Simulation summary

Crystal  Space group  System  experiment  Functional  Remark  Result
LaN  Fm-3m  on the lattice of PrN  -  PBE  -  mean NN distance 2.535 Å; mean La-site bond distance (CN = 6) 2.535 Å
Ti3Fe5  Im-3m  -1% biaxial strain in the (001) plane  -  SevenNet-0 (machine-learned potential)  -  volume per atom 12.5 Å³/atom
trigonal Te  P3121  -  volume = 33.99 Å³/atom (diffraction)  PBE+D3  -  volume per atom 33.1 Å³/atom
MnPtNi6  P4/mmm, tetragonal  at 5 GPa  -  PBE  -  a 3.582 Å; c-axis lattice parameter 7.177 Å; theoretical density 10.86 g/cm³; mean NN distance 2.507 Å; min. Mn–1NN distance 2.498 Å; distance from Mn to its farthest first-shell neighbor 2.533 Å
ZrMnAu  C2/m, monoclinic  -3% biaxial strain in the (010) plane  -  PBEsol  -  electronic DOS in a window of about ±0.2 eV centered on the Fermi energy 0.921 states/eV per atom; DOS spin polarization near E_F -4.21 %; largest local spin magnetic moment μ_spin 3.131 Bohr magnetons; energy relative to the unstrained structure 11.20 meV atom⁻¹; ⟨σ_∥⟩ (tension positive) -2.866 GPa
Zr2Si4CGe5  P3m1, trigonal  -  -  PBEsol  -  theoretical density 4.799 g/cm³; mean NN distance 2.309 Å; a 3.491 Å; c-axis lattice parameter 21.96 Å; mean first-shell distance at the Zr site 2.656 Å
CrWN2  P-3m1, trigonal  +2% uniaxial strain along [0001], other dimensions held  -  SevenNet-l3i5 (machine-learned potential)  -  energy relative to the unstrained structure 11.72 meV atom⁻¹; applied uniaxial stress (σ > 0 for tension) 20.59 GPa
SnGeTiSiO8  Imm2, orthorhombic  -  -  PBEsol  -  lowest zone-center optical phonon frequency (negative if imaginary) 110.4 cm^-1
Li4TaRh3O8  R-3m, rhombohedral  -  -  vdW-DF2  -  ΔH_f -1.92 eV per atom
HfZrAs2P2  Pm, monoclinic  -  -  PBEsol  -  electronic DOS in a window of about ±0.4 eV centered on the Fermi energy 0.175 states/eV per atom
GaBP2  P3m1, trigonal  -  -  PBE  -  conduction-band effective mass 0.32 m_0
CrMn3O8  P63mc, hexagonal  -  -  r2SCAN  -  net magnetic moment μ 0.92 μB/atom
WMo2N3  C2/m, monoclinic  -  -  SevenNet-0 (machine-learned potential)  without LO-TO splitting  highest Γ-point phonon frequency 705 cm^-1
WMoN2  Imm2  -1% uniaxial strain along [100]  -  r2SCAN  -  distance from Mo to its farthest first-shell neighbor 2.202 Å; mean ε_trans 0.186 %
perovskite lanthanum vanadite  Pnma, orthorhombic  +0.5% biaxial strain in the (001) plane  unstrained LaVO3 (Pnma): ordered moment = 1.2 μB (for V)  PBEsol  -  electronic DOS in a window of about ±0.4 eV centered on the Fermi energy 0.492 states/eV per atom; DOS spin polarization near E_F 96.35 %; largest local spin magnetic moment μ_spin 1.718 Bohr magnetons
Al2Cu  P-3m1  +2% biaxial strain in the (0001) plane  -  PBEsol  -  electronic DOS in a window of about ±0.2 eV centered on the Fermi energy 0.238 states/eV per atom; ⟨σ_∥⟩ (tension positive) 3.654 GPa
anatase HfO2  I41/amd  -  -  PW91  doubtful: it includes the strain energy of another functional's geometry  total energy relative to the CaF₂-type structure -75.74 meV atom⁻¹
Pd3Au3Al2  R-3m, rhombohedral  -  -  PBE  -  electronic DOS in a window of about ±0.2 eV centered on the Fermi energy 0.355 states/eV per atom
ScSbTe3  -  2D form  -  r2SCAN  -  average in-plane Young's modulus of the sheet 62.36 N/m
CsAgO  I4/mmm  -1% biaxial strain in the (001) plane  -  PBE  without LO-TO splitting  highest Γ-point phonon frequency 469 cm^-1
PtTe  R-3m, rhombohedral  -2.4% biaxial strain in the (10-10) plane  unstrained PtTe (R-3m): volume = 22.65 Å³/atom (diffraction)  r²SCAN+D3(BJ)  -  volume per atom 22.2 Å³/atom
CdNiCl4  C2/m, monoclinic  -2.4% uniaxial strain along [010]  -  LDA+U  -  net magnetic moment μ 0.33 μB/atom
SbAlSe2Te  R3m, rhombohedral  on the lattice of SbScSe2Te  -  PET-OMAD-S+D3(BJ) (machine-learned potential)  -  incompressibility 38 GPa
W4Mo3  Fmmm, orthorhombic  -0.5% biaxial strain in the (001) plane  -  EAM (force field)  -  volume per atom 15.8 Å³/atom
Y3TiO6  P-62m  +2% biaxial strain in the (0001) plane, other dimensions held  -  HSE03  -  largest local spin magnetic moment μ_spin 0.720 Bohr magnetons
titanium orthosilicate  C2, monoclinic  -1% biaxial strain in the (001) plane  -  HSE06+D3(BJ)-ATM  -  calculated bandgap 5.74 eV
B1 lead(II) telluride  -  +1% biaxial strain in the (001) plane  -  SevenNet-0 (machine-learned potential)  -  energy relative to the unstrained structure 2.235 meV atom⁻¹; ⟨σ_∥⟩ (tension positive) 0.989 GPa
α-quartz silicon dioxide  -  -1% biaxial strain in the (0001) plane  unstrained SiO2 (P3221): volume = 12.55 Å³/atom (diffraction)  PET-OMAD-S+D3(BJ) (machine-learned potential)  -  volume per atom 12.1 Å³/atom
KYSn2O6  Fm-3m, cubic  -  -  PBEsol  doubtful  directionally averaged hole effective mass (harmonic mean) 0.989 m_0
LaRu4P12  Im-3  -1% biaxial strain in the (001) plane  -  r2SCAN  -  electronic DOS in a window of about ±0.4 eV centered on the Fermi energy 0.159 states/eV per atom
ordered Ta0.5Nb0.5Ru  I4/mmm, tetragonal  -  -  PET-MAD-S 1.6 (machine-learned potential)  doubtful: it relaxed to a cell whose proportions differ from the given one's by over 8%  G_VRH 48.66 GPa; isotropic Young's modulus in the Voigt–Reuss–Hill (VRH) scheme 135.3 GPa; elastic tensor component C11 283.6 GPa; elastic tensor component C12 146.0 GPa; elastic tensor component C13 185.9 GPa; elastic tensor component C33 239.6 GPa
Na3NbO8  I-42m, tetragonal  -  -  PBEsol  -  volume per atom 12.2 Å³/atom